DFT results

Task: estimate the PET-MAD-S 1.6+D3(BJ) (machine-learned potential) result for TiSe5 (space group Cmcm) (+2.4% biaxial strain in the (010) plane).
Answer: strain-induced change in total energy 9.416 meV/atom and ⟨σ∥⟩ (tension positive) 2.528 GPa

Q: What does M06-SX give for Pb₃Cd₃SSe₅ (space group P3m1)?
A: The calculated minimum direct energy gap is 1.299 eV.

Q: What does PBEsol give for Rh (space group R3̄m)?
A: The volume per atom is 14 Å^3/atom.
Experimentally, Rh (Fm-3m) has a volume of 13.75 Å³/atom (diffraction).

Task: estimate the LDA result for Hf₃SiO (space group Cmcm).
Answer: calculated bandgap energy 0.0 eV

Q: What does AM05 give for PbAl₂O₄ (space group P2₁/m) (remark: doubtful: it includes the strain energy of another functional's geometry)?
A: The ΔEf is -2.4 eV atom⁻¹.

Task: estimate the r2SCAN result for RuCo₂CuAl₄ (space group R3̄m).
Answer: ΔEf -0.5 eV atom⁻¹

Q: What does revTPSS give for La₂TiN₂Te₂ (space group I4/mmm)?
A: The electronic density of states near the Fermi level (within about 0.2 eV) is 0.038 states/eV per atom.

Q: What does r2SCAN give for Zr5Se8 (space group R-3m)?
A: The electronic density of states near the Fermi level (within about 0.4 eV) is 0.411 states/eV per atom.

Task: estimate the r2SCAN result for InAlO₃ (space group R3c) (-1% biaxial strain parallel to (101̄0)).
Answer: strain-induced change in total energy 2.200 meV/atom and ⟨σ∥⟩ (tension positive) -3.496 GPa

Q: What does PBEsol+U give for anti-ThCr2Si2-type Gd₂BiO₂?
A: The electronic density of states near the Fermi level (within about 0.2 eV) is 0.125 states/eV per atom, the spin polarization near the Fermi level is -0.80 % and the maximum local spin moment is 6.856 μB.

Task: estimate the HSE06 result for CoPtRh₃Al₃ (space group P4mm).
Answer: C44 125.2 GPa, isotropic Poisson ratio (VRH) 0.274, longitudinal wave velocity of the polycrystalline aggregate 6.029 km s⁻¹, transverse sound velocity vt of the polycrystalline aggregate 3.364 km s⁻¹ and Debye temperature derived from elastic moduli 474.4 K

Q: What does r2SCAN+D3(BJ) give for ZrTi3Se12 (space group Cm) (-0.5% uniaxial strain along [100])?
A: The volume per atom is 22 Å^3/atom.